Simulation summary

formula, space group, system, theory, remark, result, experiment
ZnGa2O4, Imma, -, HISS, -, Hill-averaged shear modulus GH 97.54 GPa; Young's modulus E in the Hill approximation 255.4 GPa; Voigt-Reuss-Hill Poisson ratio ν_VRH 0.309; longitudinal acoustic velocity (polycrystalline average) 7.476 km s⁻¹; transverse elastic wave velocity in the polycrystal 3.927 km s⁻¹; Debye temperature (elastic) 605.2 K, ZnGa2O4 (Fd-3m): Young's modulus = 227 GPa (polycrystal)
rhombohedral BiLu₂SbO₆, R3, +1% equibiaxial strain in (0001), HSE06 hybrid DFT, -, calculated Eg 4.1 eV, -
tetragonal HfCaSb, P4/nmm, -, AM05+SOC, -, formation enthalpy -0.7 eV/atom, -
InSeO3F, P21/m, -, SevenNet-l3i5 (machine-learned potential), doubtful: the cell is unstable against strain in DFT, Hill-averaged shear modulus GH 20.25 GPa; Young's modulus E in the Hill approximation 55.37 GPa; Voigt-Reuss-Hill Poisson ratio ν_VRH 0.367; longitudinal acoustic velocity (polycrystalline average) 4.595 km s⁻¹; transverse elastic wave velocity in the polycrystal 2.104 km s⁻¹; Debye temperature (elastic) 281.4 K, -
hexagonal BiTeF, P6₃mc, "(0001) in-plane biaxial strain of +2%, no out-of-plane cell relaxation", r²SCAN+D3(BJ)-ATM, -, ⟨ε∞⟩ 7.947; mean long-wavelength refractive index 2.819, -
orthorhombic Ag₄CaP₂, Cmmm, -, HSE06 hybrid DFT, -, V/N 19 Å3/atom, -
Sc2GeTe, P63/mmc, -, vdW-DF3-opt2, -, V/N 23 Å3/atom, -
B2 AlNi, Pm3̄m, -, HSE03, -, calculated Eg 0.0 eV, "band gap = 0 eV (CsCl structure, metallic, no gap)"